{"formula": "ZnCdO2", "sg": "P4/mmm", "xc": "DFT (PBE)", "calculated band gap [eV]": 0.00}
{"formula": "TiNbSiGe", "sg": "Cm", "case": "Sc substituting for Ti, 1 in 8", "xc": "DFT (PBE)", "lattice constant a [Å]": 8.907, "lattice constant b [Å]": 3.644, "lattice constant c [Å]": 4.661, "mean distance from the doped site to its 12 nearest neighbours [Å]": 2.907, "change in volume per atom [%]": 0.915}
{"formula": "TiPt2S2Se4", "sg": "P3m1, No. 156", "xc": "r2SCAN meta-GGA", "remark": "doubtful: it includes the strain energy of another functional's geometry", "formation energy [eV per atom]": -0.73}
{"formula": "ZrTiO4", "sg": "Pmc21", "case": "P substituting for O (next to 1 Ti and 2 Zr), 1 in 16", "xc": "HSEsol", "remark": "doubtful", "calculated widest gap near the Fermi level [eV]": 1.683, "expt.": "undoped ZrTiO4 (alloy, Pbcn): band gap 3.65 eV (diffuse reflectance at room temperature)"}
{"formula": "Ti4CN3", "sg": "C2/m, No. 12", "xc": "DFT-LDA", "formation energy [eV per atom]": -1.96}
{"formula": "YGaO3", "sg": "R3c, No. 161", "xc": "PBE0@PBE", "calculated band gap [eV]": 5.74}
{"formula": "Bi2O2S", "sg": "Fmmm, No. 69", "case": "neutral Va_O center, 25-atom cell, from the pure elements", "xc": "DFT (PBE)", "formation energy [eV]": 3.31}
{"formula": "TiSiC2", "sg": "R3m", "xc": "DFT (PBE)", "elastic constant C13 [GPa]": 94.81, "elastic constant C33 [GPa]": 359.4, "elastic constant C44 [GPa]": 29.51, "Poisson's ratio (Hill average)": 0.331, "longitudinal speed of sound in a polycrystal [km/s]": 8.817, "transverse speed of sound in a polycrystal [km/s]": 4.427}